GeHfSiTi (Pmm2, #25) / PW91 (remark: doubtful: it includes the strain energy of another functional's geometry) / formation enthalpy: -0.43 eV/atom
AgKNiO₂ (Cccm, #66) / PBE+U / formation enthalpy: -0.88 eV/atom
NaLiMn2Te4 (Pm) / GGA-PBEsol (remark: doubtful: it includes the strain energy of another functional's geometry) / formation enthalpy: -0.20 eV/atom
Co₃Fe₅Pd₂ (P4/mmm, #123) / PET-OMat-S (machine-learned potential) / formation enthalpy: -0.04 eV/atom
BAl5N6 (P3m1) / GGA-PBEsol / formation enthalpy: -1.31 eV/atom
Pb₂ZrTiO₆ (PZT 50/50) (I4mm, #107) / PW91 (remark: doubtful: it includes the strain energy of another functional's geometry) / formation enthalpy: -2.48 eV/atom
MgTiO₃ (magnesium titanate) (Imma, #74) / DFT-LDA / formation enthalpy: -3.14 eV/atom; vs observed: MgTiO3 (R-3): formation enthalpy = -1570 kJ/mol (298 K, Kubaschewski's thermochemical tables)
Al₆Cu₂Pt (P3̄m1, #164) / GGA-PBEsol / formation enthalpy: -0.41 eV/atom
BaSnZr2O6 (Pmm2) / WC / formation enthalpy: -3.12 eV/atom
GaN₆Sc₅ (C2/m, #12) / GGA-PBE / formation enthalpy: -1.57 eV/atom
BMo₂PW₂ (P2₁, #4) / r²SCAN / formation enthalpy: -0.10 eV/atom
As₂GaIn₂N (P3m1, #156) / GGA-PBEsol / formation enthalpy: -0.06 eV/atom
C₂GeMn₆Sn (P4/mmm, #123) / GGA-PBE / formation enthalpy: -0.05 eV/atom
FNbSe₂ (Amm2, #38) / PET-MAD-S 1.6 (machine-learned potential) / formation enthalpy: -1.25 eV/atom
P₃ReTaW (Cm, #8) / LAK (remark: doubtful: it includes the strain energy of another functional's geometry) / formation enthalpy: -0.45 eV/atom
HfO₆Sr₂Ti (Amm2, #38) / GGA-PBEsol / formation enthalpy: -3.37 eV/atom